First-principles data

* zinc-blende CdSe: SevenNet-0 (machine-learned potential) mean atomic volume 30 Å³/atom [expt.: CdSe (P63mc): volume = 28.05 Å³/atom (diffraction)]
* Cd₆PtAg (space group Amm2): LDA mean atomic volume 19 Å³/atom
* Ra₃Sr₃Te₂O₄ (space group P1̄): PBEsol mean atomic volume 30 Å³/atom
* Au3Pd2 (space group I4/mmm): EAM (force field) mean atomic volume 16 Å³/atom
* dhcp Pd (space group P6₃/mmc), uniaxial strain ∥ [112̄0]: +1.6%: GFN1-xTB (tight binding) mean atomic volume 16 Å³/atom [expt.: unstrained Pd (Fm-3m): volume = 14.75 Å³/atom (diffraction)]
* Hg2Zn3Se4Te (space group R3m), +1% biaxial strain in the (0001) plane: BEEF-vdW mean atomic volume 29 Å³/atom
* LaAgCdSb₂ (space group P3m1): LDA mean atomic volume 27 Å³/atom
* AgCuTlInS₄ (space group I4̄): r2SCAN mean atomic volume 23 Å³/atom
* Hf₂ZrSe₆ (space group R3̄): rVV10 mean atomic volume 26 Å³/atom
* Y₂Sc₂AlN₅ (space group Immm): HSE06 mean atomic volume 12 Å³/atom
* TiAl₃ (space group P6₃/mmc): PET-OMat-S (machine-learned potential) mean atomic volume 16 Å³/atom
* Rh₃Cu (space group P4/mmm): PET-OMAD-S (machine-learned potential) mean atomic volume 13 Å³/atom
* Ti₂TaNbCu₈ (space group C2/m), (010) biaxial strain, ε = +2%: PET-OMAD-S (machine-learned potential) mean atomic volume 13 Å³/atom
* TlAl3P4 (space group P3m1): WC mean atomic volume 22 Å³/atom
* TiRuFeGe (space group F4̄3m): WC mean atomic volume 13 Å³/atom
* Zn₃Al (space group P6₃/mmc): PET-OMat-S (machine-learned potential) mean atomic volume 16 Å³/atom
* Mg₆AlGa (space group P4/mmm): LAK mean atomic volume 20 Å³/atom
* CsH (space group P6₃/mmc): PET-OMAD-S (machine-learned potential) mean atomic volume 29 Å³/atom [expt.: CsH (Fm-3m): volume = 32.40 Å³/atom (diffraction)]
* TbRu₂B₂ (space group I4/mmm), uniaxial strain ∥ [110]: -1%: r2SCAN mean atomic volume 15 Å³/atom
* Ba2IrZnN (space group P4/mmm), +2% uniaxial strain along [110]: HISS mean atomic volume 26 Å³/atom
* MgScAu2 (space group P63/mmc): r2SCAN mean atomic volume 19 Å³/atom
* Be3ZnSe4 (space group P-43m), at 7.5 GPa: r2SCAN mean atomic volume 17 Å³/atom
* Sc₂CuIn (space group P4/mmm): BLYP mean atomic volume 21 Å³/atom
* InGaAl2P4 (space group P-42m): OFR2 mean atomic volume 21 Å³/atom